Computed values

Formula  Space group  Case  experiment  Method  Remark  Theoretical band gap [eV]
In5AlSb5As  P3m1  -  -  r2SCANh  -  0.24
chalcopyrite AgGaTe2  -  -1.5% uniaxial strain along [110]  unstrained AgGaTe2 (I-42d): band gap = 1.15 eV  DD-RSH-CAM  -  1.37
KYS2  P-3m1, No. 164  on the lattice of KBiS2  KYS2 (R-3m): band gap = 4.01 eV (doped, band edge in photoluminescence excitation)  HISS  -  4.03
ZrAuCl6  P-1  -2% biaxial strain in the (010) plane  -  HSE06+D3(BJ)  -  0.00
Mg2Al2Te4Se  P-3m1, No. 164  +0.5% uniaxial strain along [1-100]  -  rVV10  -  0.66
BaSnZnSb2  Cmc2_1, No. 36  -  -  HSE03  -  0.00
LaPtGa3  Fmm2, No. 42  -  -  HISS  -  0.00
CuAgHgSnSe4  I-4, No. 82  -  -  revPBE0+SOC  -  0.78
Zr3S2Se4  P-3m1  -2% biaxial strain in the (0001) plane  -  HISS  -  0.91
CuNiZn2  P4/mmm, No. 123  -  -  hybrid DFT (HSE06)  -  0.00
Mg2Zn3Se3TeS  Cm, No. 8  -  -  hybrid DFT (HSE06)  -  2.17
Sr3Ga2O6  I4/mmm, No. 139  -  -  HISS  -  3.83
Ag2AuTlTiSe4  P-42m, No. 111  on the lattice of Ag2AuTlTiS4  -  HSE12  -  2.14
Sr2AuO2Br  R-3m, No. 166  -  -  hybrid DFT (HSE06)  -  3.85
Ti4IrAg  P4/mmm, No. 123  -  -  DFT (LDA)  -  0.00
Ni2PdS4  Cmmm, No. 65  at 6 GPa  -  hybrid DFT (HSE06)  -  0.00
Mn2AlSi  I4mm, No. 107  -  -  hybrid DFT (HSE06)  -  0.00
Ag4Cl3Br  I-42m, No. 121  -  -  GFN1-xTB (tight binding)  -  2.64
Ti3GaB  Cmcm, No. 63  -  -  r2SCAN+SOC  -  0.00
Mg8Cu2AlZn  P422, No. 89  -1% uniaxial strain along [001]  -  hybrid DFT (HSE06)  -  0.00
Pb4F4I3Br  I4mm, No. 107  -  -  hybrid DFT (HSE06)  -  2.79
AlPS4  I-4, No. 82  +0.5% biaxial strain in the (001) plane  -  hybrid DFT (HSE06)  -  3.57
BeZnSi2Sb2P2  C2, No. 5  -  -  hybrid DFT (HSE06)  -  0.97
AuCd5  P-62m, No. 189  -  -  SCAN  -  0.00
Zr2Pt2S2Te5Se  Cm  -  -  DFT (r2SCAN)  -  0.00
Cu2GeS2Te  Imm2, No. 44  -1% uniaxial strain along [010]  -  HSE12s  -  1.15
CuRh2Al  Fm-3m  -  -  hybrid DFT (HSE06)  -  0.00
In2LuAlS6  R3, No. 146  -  -  DD-RSH-CAM  -  2.74
YbLu3Co8  P-4m2, No. 115  -  -  hybrid DFT (HSE06)  -  0.00
Ba2RuZnO6  Fm-3m, No. 225  +1% uniaxial strain along [111]  -  DFT (LDA)  not the ground state  0.00
SnS2  Ibam, No. 72  -  SnS2 (2H, P-3m1): band gap = 2.2 eV (indirect)  r2SCAN0  -  4.01
3R-CuAlO2  -  +2% biaxial strain in the (10-10) plane  -  hybrid DFT (HSE06)  -  3.22